Formula	Space group	System	Method	Average volume per atom [Å3/atom]	measured
Y4Ti4Si3Ge	I4mm	-	vdW-DF3-opt1	20.1	-
wurtzite CdS	P63mc	at 6 GPa	r²SCAN	23.5	CdS (P63mc) at ambient pressure: volume = 25.12 Å³/atom (diffraction)